Calculated properties

When Bi3GeSbTe7 (P3m1, #156) (+2.4% uniaxial strain along [11-20]) is calculated with rev-vdW-DF2, the lattice parameter along the a axis is 4.377 angstrom, the unit-cell edge length c is 23.66 angstrom, the crystallographic density D_x is 7.152 g/cc, the nearest-neighbor distance averaged over all atoms is 3.070 angstrom, the shortest Bi–X distance (X in the first shell) is 3.077 angstrom and the maximum distance from Bi to its first-shell neighbors is 3.283 angstrom. When CuInP4Sn2 (I-4, #82) (-1.2% uniaxial strain along [001]) is calculated with GGA-PBEsol, the lattice parameter along the a axis is 5.718 angstrom, the unit-cell edge length c is 11.25 angstrom, the crystallographic density D_x is 4.873 g/cc, the nearest-neighbor distance averaged over all atoms is 2.370 angstrom, the shortest P–X distance (X in the first shell) is 2.272 angstrom and the maximum distance from P to its first-shell neighbors is 2.543 angstrom. When Cd2ClI3 (R-3m, #166) (-0.8% biaxial strain in the (0001) plane) is calculated with PBE+D3(BJ), the lattice parameter along the a axis is 8.224 angstrom, the unit-cell edge length c is 20.41 angstrom, the crystallographic density D_x is 5.342 g/cc, the nearest-neighbor distance averaged over all atoms is 2.870 angstrom, the shortest I–X distance (X in the first shell) is 2.961 angstrom and the maximum distance from I to its first-shell neighbors is 2.970 angstrom. Experiment gives unstrained HfTe2 (1T, P-3m1) a = 3.95, c = 6.69 Å. When hafnium(IV) telluride (P-3m1, #164) (+2.4% uniaxial strain along [0001]) is calculated with PBE+D3(BJ), the lattice parameter along the a axis is 3.871 angstrom, the unit-cell edge length c is 6.717 angstrom, the crystallographic density D_x is 8.261 g/cc, the nearest-neighbor distance averaged over all atoms is 2.873 angstrom, the shortest Hf–X distance (X in the first shell) is 2.873 angstrom and the maximum distance from Hf to its first-shell neighbors is 2.873 angstrom. When unstrained HfN (NaCl type, Fm-3m) is measured, the density is 13.8 g/cm³ (X-ray density). When hafnium(III) nitride (P63/mmc, #194) (+3% biaxial strain in the (0001) plane) is calculated with GGA-PBEsol, the lattice parameter along the a axis is 3.224 angstrom, the unit-cell edge length c is 5.334 angstrom, the crystallographic density D_x is 13.31 g/cc, the nearest-neighbor distance averaged over all atoms is 2.290 angstrom, the shortest Hf–X distance (X in the first shell) is 2.290 angstrom and the maximum distance from Hf to its first-shell neighbors is 2.290 angstrom. We ran r²SCAN on CHfNTi (I-4m2, #119) and found that its lattice parameter along the a axis is 4.447 angstrom, its unit-cell edge length c is 8.921 angstrom, its crystallographic density D_x is 9.503 g/cc and its nearest-neighbor distance averaged over all atoms is 2.204 angstrom. We ran GGA-PBE on N5VW4 (P-6m2, #187) (-0.75% biaxial strain in the (0001) plane) and found that its lattice parameter along the a axis is 2.835 angstrom, its unit-cell edge length c is 14.31 angstrom, its crystallographic density D_x is 14.28 g/cc, its nearest-neighbor distance averaged over all atoms is 2.160 angstrom, its shortest N–X distance (X in the first shell) is 2.111 angstrom and its maximum distance from N to its first-shell neighbors is 2.228 angstrom. When Hf2KO6Sc (Amm2, #38) (at 10 GPa) is calculated with r²SCAN, the lattice parameter along the a axis is 8.027 angstrom, the b is 5.564 angstrom, the unit-cell edge length c is 5.756 angstrom, the crystallographic density D_x is 6.937 g/cc, the nearest-neighbor distance averaged over all atoms is 2.063 angstrom and the mean Hf-site bond distance (CN = 6) is 2.029 angstrom. We ran GGA-PBE on Al2C3N3Nb8 (P-3m1, #164) (+1.5% uniaxial strain along [0001]) and found that its lattice parameter along the a axis is 3.107 angstrom, its unit-cell edge length c is 24.73 angstrom, its crystallographic density D_x is 7.027 g/cc, its nearest-neighbor distance averaged over all atoms is 2.274 angstrom, its shortest Nb–X distance (X in the first shell) is 2.146 angstrom and its maximum distance from Nb to its first-shell neighbors is 2.272 angstrom. Experimentally, TiSi2 (Fddd) has a = 4.8, b = 8.268, c = 8.552 Å (diffraction, on the paper's own axes) and a density of 4.04 g/cm³ (C54). When C54 TiSi2 (Fddd) is calculated with GGA-PBEsol, the lattice parameter along the a axis is 4.762 angstrom, the b is 8.182 angstrom, the unit-cell edge length c is 8.498 angstrom, the crystallographic density D_x is 4.174 g/cc, the nearest-neighbor distance averaged over all atoms is 2.523 angstrom and the shortest Ti–X distance (X in the first shell) is 2.535 angstrom. When HfO6Pb2Ti (P4/mmm, #123) (at 10 GPa) is calculated with GGA-PBEsol, the lattice parameter along the a axis is 3.973 angstrom, the unit-cell edge length c is 7.864 angstrom, the crystallographic density D_x is 9.853 g/cc, the nearest-neighbor distance averaged over all atoms is 2.105 angstrom, the shortest Pb–X distance (X in the first shell) is 2.734 angstrom and the maximum distance from Pb to its first-shell neighbors is 2.858 angstrom. When Na2Li4V2O7 (C2) is calculated with PBE+U, the lattice parameter along the a axis is 10.33 angstrom, the b is 5.938 angstrom, the unit-cell edge length c is 5.241 angstrom and the cell angle beta (conventional cell) is 111.0 °.